DFT results

triclinic NbBr5 (P-1); DFT (PBE); ΔEf: -0.9 eV atom⁻¹; vs experiment: NbBr5 (phase not stated): formation enthalpy = -131.53 kcal/mol, or -0.95062 eV/atom (298 K)
GaV4S8 (F-43m); rVV10; average volume per atom: 18 Å3/atom; vs experiment: volume = 17.34 Å³/atom (diffraction)
monoclinic NdPO4 (P21/c); r²SCAN0 (remark: 4f levels left out); theoretical min. direct gap: 8.77 eV
Ba2InSbSe5 (Cmc21); r²SCANh; ΔEf: -1.4 eV atom⁻¹
KEuSiS4 (P21); rVV10; Eu spin moment: 6.35 μ_B
tetragonal LaCoGe3 (I4mm); MS2; cell parameter a: 4.306 Å; unit cell dimension c: 9.740 Å; vs experiment: a = 4.351, c = 9.872 Å (tetragonal BaNiSn3 type, 300 K, powder X-ray diffraction)
rock-salt BaO; revPBE (remark: of the electrons alone, at long wavelengths); real part of the refractive index: 2.03; n_max − n_min: 0.000; vs experiment: refractive index = 1.98 (rock-salt, at 589 nm)
L12 YPd3; DFT (PBE); net spin moment: 0.0 Bohr magnetons per atom
CdCl2-type NiI2; r²SCAN0; ΔEf: -0.8 eV atom⁻¹; vs experiment: formation enthalpy = -22.4 kcal/mol (298 K)
chalcopyrite AgInTe2, geometry: r2SCAN-rVV10; G₀W₀@r²SCAN; theoretical min. direct gap: 1.05 eV; vs experiment: smallest direct gap = 1.12 eV (300 K, absorption)
orthorhombic MgB4 (Pnma); LAK; ΔEf: -0.1 eV atom⁻¹; vs experiment: formation enthalpy = -105.1 kJ/mol (298 K)
Li2MoO4 (R-3); revPBE+D3; P-wave velocity: 4.73 km/s; vT: 2.32 km/s; θ_Debye: 322 K
double perovskite Cs2NaFeCl6 (Fm-3m); rVV10 (remark: in its own antiferromagnetic order); net spin moment: 0.0 Bohr magnetons per atom
α-KHF2 (I4/mcm); B3LYP (remark: without LO-TO splitting); highest-frequency Γ mode without LO–TO splitting: 1343 cm^-1; vs experiment: highest zone-centre phonon = 1450 cm⁻¹ (infrared absorption between 90 and 293 K)
CuFeSe2 (P-42m); PBE+U; Fe spin moment: 3.35 μ_B
hexagonal BaFe12O19 (P63/mmc); PBE+U; cell parameter a: 5.967 Å; unit cell dimension c: 23.459 Å; vs experiment: a = 5.9, c = 23.2 Å (magnetoplumbite, M, 298 K)
CuAl2-type Mn2B; vdW-DF2; cell parameter a: 5.141 Å; unit cell dimension c: 4.243 Å; vs experiment: a = 5.148, c = 4.208 Å (CuAl2 type, X-ray diffraction)
monoclinic TaCl3 (C2/m); PBE0; ΔEf: -1.3 eV atom⁻¹; vs experiment: TaCl3 (phase not stated): formation enthalpy = -130.5 kcal/mol, or -1.415 eV/atom (298 K)
orthorhombic BaTm2ZnO5 (Pnma); r²SCAN+D4; ε(0): 18; vs experiment: static permittivity = 16.1 (at 9.9 GHz)
marcasite-type FeSe2 (Pnnm); PBE+U; P-wave velocity: 4.10 km/s; vT: 2.27 km/s; θ_Debye: 266 K; vs experiment: Debye temperature = 366 K (calorimetric, low-temperature limit)
MnGeP2 chalcopyrite; r²SCAN0; Mn spin moment: 4.30 μ_B
ZnWO4 (P2/c); HSE06 hybrid DFT; theoretical min. direct gap: 4.56 eV
Cs2NaBiCl6 (Fm-3m); revPBE+D3; theoretical band gap: 3.8 eV; vs experiment: optical gap = 3.1 eV (powder, diffuse reflectance)
C14 Laves phase NbFe2 (P63/mmc); HSE06+D3; average volume per atom: 14 Å3/atom
orthorhombic SiS2 (Ibam); BEEF-vdW; cell parameter a: 5.753 Å; unit-cell edge length b: 10.473 Å; unit cell dimension c: 5.578 Å; vs experiment: a = 5.564 Å (structure determination, on the paper's own axes)
rutile ZnF2 (P42/mnm); DFT (PBE); cell parameter a: 4.804 Å; unit cell dimension c: 3.176 Å; vs experiment: a = 4.703, c = 3.134 Å (rutile)
orthorhombic Ba2YGaTe5 (Cmc21); BEEF-vdW; theoretical min. direct gap: 0.48 eV; vs experiment: band gap = 1.08 eV (powder, diffuse reflectance)
BaAg2SnS4 (I222); r²SCAN+rVV10, corrected for spin-orbit coupling; ΔEf: -0.9 eV atom⁻¹
scheelite-type SrMoO4 (I41/a); B3LYP; θ_Debye: 361 K; vs experiment: Debye temperature = 373 K (calorimetric, relaxation calorimetry)
rutile GeO2 (P42/mnm); HSE06 hybrid DFT; average volume per atom: 9 Å3/atom; vs experiment: volume = 9.20 Å³/atom (diffraction)
tetragonal BaLa2ZnO5 (I4/mcm); r2SCAN meta-GGA (remark: of the electrons alone, at long wavelengths); real part of the refractive index: 2.11; n_max − n_min: 0.0288
B20 RuGe; r²SCAN-L; theoretical min. direct gap: 0.24 eV; vs experiment: band gap = 0.15 eV (B20 cubic, ceramic, electrical resistivity)